Calculated properties

At the DFT (PBEsol) level, Bi4NO4Br (C2/m) (under uniaxial strain of -1.5% in the [010] direction) shows a volume of 17.8 Å³ per atom.
At the rev-vdW-DF2 level, Ni2In-type Co2Ge (under an applied pressure of 10 GPa) shows a volume of 11.0 Å³ per atom.
According to MACE-MPA-0+D3(BJ) (machine-learned potential), GeSi3O8 (P3) has a volume of 16.2 Å³ per atom.
Experimentally, unstrained Y (P63/mmc) has a volume of 33.79 Å³/atom (diffraction). According to DFT (PBEsol), hexagonal close-packed Y (-1.2% (0001) biaxial strain) has a volume of 30.7 Å³ per atom.
Measurements on unstrained Zr2N2S (P-3m1) find a volume of 14.43 Å³/atom (diffraction). At the PET-OMat-S+D3(BJ) (machine-learned potential) level, alpha-Zr2N2S (+2.4% (11-20) biaxial strain) shows a volume of 14.7 Å³ per atom.
At the DFT-LDA level, Ag5CuSb2 (Pmm2) shows a volume of 17.5 Å³ per atom.
Experiment gives AuBr (I41/amd) a volume of 27.85 Å³/atom (diffraction). At the PBE+D3(BJ) level, AuBr (P6_3mc) (remark: doubtful) shows a volume of 27.6 Å³ per atom.
Experiment gives SiC (F-43m) at ambient pressure a volume of 10.35 Å³/atom (diffraction). According to r2SCAN meta-GGA, 3C-SiC (F-43m) (at 4 GPa) has a volume of 10.2 Å³ per atom.
At the PET-MAD-S 1.6 (machine-learned potential) level, La2ScAlO6 (I4/m) (+1% biaxial strain in the (100) plane) shows a volume of 12.1 Å³ per atom.
At the PET-MAD-S 1.6 (machine-learned potential) level, Na4PNI2 (P3m1) shows a volume of 25.8 Å³ per atom.
According to r2SCAN meta-GGA, EuBi3 (P4/mmm) has a volume of 31.2 Å³ per atom.
According to PET-OMAD-S (machine-learned potential), Ta2WMo2C5 (P3m1) (+2% (0001) biaxial strain) has a volume of 11.0 Å³ per atom.
Measurements on VCoSi (Pnma) find a volume of 12.23 Å³/atom (293 K, diffraction). According to DFT (PBEsol), VCoSi (Pnma) has a volume of 11.8 Å³ per atom.
At the DFT-LDA level, NaCd4P3 (R-3m) shows a volume of 21.4 Å³ per atom.
At the PET-OMat-S (machine-learned potential) level, GeSiO4 (Ima2) (under an applied pressure of 6 GPa) shows a volume of 15.3 Å³ per atom.
According to rev-vdW-DF2, SbB7N8 (Cmm2) has a volume of 9.2 Å³ per atom.
At the vdW-DF-C09 level, BAl2NP2 (P3m1) shows a volume of 14.4 Å³ per atom.
Experimentally, Fe3Ge (P63/mmc) has a volume of 12.21 Å³/atom (diffraction). At the PET-OMat-S (machine-learned potential) level, D03 Fe3Ge shows a volume of 11.6 Å³ per atom.
Experiment gives unstrained GdCo3B2 (P6/mmm) a volume of 11.15 Å³/atom (diffraction). According to DFT (PBEsol), GdCo3B2 (P6/mmm) (under uniaxial strain of -3% in the [0001] direction) has a volume of 10.5 Å³ per atom.
At the PW91 level, MgCuPCl (Pmm2) shows a volume of 22.7 Å³ per atom.
In experiments on unstrained WO3 (P21/c), the volume is 13.22 Å³/atom (diffraction). At the DFT (PBEsol) level, monoclinic WO3 (P21/c) (-1.2% biaxial strain in the (100) plane) shows a volume of 13.5 Å³ per atom.
At the r2SCAN meta-GGA level, TaNbN2 (Imm2) shows a volume of 10.8 Å³ per atom.
According to DFT-LDA, Ge2OF2 (C2/m) has a volume of 14.5 Å³ per atom.
At the EAM (force field) level, WMo5 (P2/m) (under uniaxial strain of -1.5% in the [100] direction) shows a volume of 15.6 Å³ per atom.
According to MACE-MPA-0 (machine-learned potential), ZrTi4N5 (I4/m) (+2% biaxial strain in the (001) plane) has a volume of 10.5 Å³ per atom.
According to PET-MAD-S 1.6 (machine-learned potential), TaNbP2 (Imm2) (+2% (001) biaxial strain) has a volume of 16.2 Å³ per atom.
Experiment gives MoSi2 (I4/mmm) a volume of 13.42 Å³/atom (diffraction). At the DFT (PBE) level, β-MoSi2 shows a volume of 13.6 Å³ per atom.
At the DFT (PBEsol) level, HgZnAl6 (P4/mmm) (+2.4% (110) biaxial strain) shows a volume of 17.1 Å³ per atom.
At the PET-OMat-S (machine-learned potential) level, HfWCSi (R3m) shows a volume of 14.3 Å³ per atom.
At the r2SCAN meta-GGA level, ZrHfSi4 (C2/m) shows a volume of 16.5 Å³ per atom.
In experiments on ZrO2 (P42/nmc), the volume is 11.16 Å³/atom (diffraction). At the DFT (PBE) level, ZrO2 (P42/nmc) shows a volume of 11.6 Å³ per atom.
According to DFT-LDA, HfWN (P31m) has a volume of 13.0 Å³ per atom.